Simulation summary

| formula | symmetry | case | theory | result | experiment |
|---|---|---|---|---|---|
| BaMn₂Bi₂ | I4/mmm, tetragonal | - | hybrid DFT (HSE06) | computed least direct gap 0.96 eV | - |
| Cu₃Ga₇S₁₂ | P4̄, tetragonal | - | HSE06+D3 | computed least direct gap 2.22 eV; density 4.07 g/cm³; energy above competing phases 61 meV/atom | - |
| Ra3BaN4H4 | I4mm | - | hybrid DFT (HSE06) | computed least direct gap 2.08 eV; computed band gap with spin-orbit coupling 1.89 eV | - |
| Cs₃CrN₃ | C2/m, monoclinic | - | hybrid DFT (HSE06) | computed least direct gap 1.80 eV | - |
| NaTlBa₂Te₄ | I4̄2m, tetragonal | - | hybrid DFT (HSE06) | computed least direct gap 1.61 eV | - |
| BaGe2Cl6 | P-3 | - | hybrid DFT (HSE06) | computed least direct gap 4.76 eV | - |
| orthorhombic perovskite SrZrO₃ | Pnma, orthorhombic | - | hybrid DFT (HSE06) | computed least direct gap 5.35 eV | - |
| NaSn₂F₅ | Ccce, orthorhombic | - | hybrid DFT (HSE06) | computed least direct gap 4.54 eV | - |
| TlTaO3 | Pm-3m | - | hybrid DFT (HSE06) | computed least direct gap 1.47 eV | - |
| Sr2Cd3O5 | R3m | - | hybrid DFT (HSE06) | computed least direct gap 2.06 eV; density 5.82 g/cm³ | - |
| Ra₂NI | P3̄m1, trigonal | - | r2SCAN+rVV10 | computed least direct gap 1.59 eV | - |
| Ge3SiO8 | Cmmm | - | hybrid DFT (HSE06) | computed least direct gap 4.53 eV; density 5.83 g/cm³; energy above competing phases 60 meV/atom | - |
| LiGe₂N₃ | Cmc2₁, orthorhombic | - | hybrid DFT (HSE06) | computed least direct gap 4.38 eV | band gap = 4.16 eV |
| SbOBr | Pmn2₁, orthorhombic | - | hybrid DFT (HSE06) | computed least direct gap 3.27 eV | - |
| Sb16O21 | P-43m | no spin | DFT (r2SCAN) | computed least direct gap 2.75 eV | - |
| Rb₂ZnSn | Cmcm, orthorhombic | - | hybrid DFT (HSE06) | computed least direct gap 0.95 eV; density 3.65 g/cm³; energy above competing phases -18 meV/atom | - |
| TlI-type AgCl | Cmcm, orthorhombic | - | hybrid DFT (HSE06) | computed least direct gap 3.52 eV | AgCl (phase not stated): smallest direct gap = 5.46 eV (4.2 K, exciton peak plus binding energy, optical absorption) |
| W₂MoS₆ | Cm, monoclinic | - | hybrid DFT (HSE06) | computed least direct gap 1.52 eV | - |
| Cd2SiO4 | I-42m | - | hybrid DFT (HSE06) | computed least direct gap 4.07 eV | - |
| Pb₂(SeO₃)F₂ | Cm, monoclinic | - | hybrid DFT (HSE06) | computed least direct gap 4.52 eV | - |
| TlFeS2 | P42/mmc | - | r2SCAN+rVV10 | computed least direct gap 0.87 eV | - |
| Pb₂BiVO₆ | Cmc2₁, orthorhombic | - | hybrid DFT (HSE06) | computed least direct gap 3.97 eV | - |
| ordered Ba₀.₅Sr₀.₅B₂C₂ | I422, tetragonal | - | hybrid DFT (HSE06) | computed least direct gap 1.16 eV | - |
| Ga₂Te₁₁(NH₂)₂ | P1, triclinic | - | HSE06+D3 | computed least direct gap 1.34 eV; density 5.81 g/cm³; energy above competing phases 26 meV/atom | - |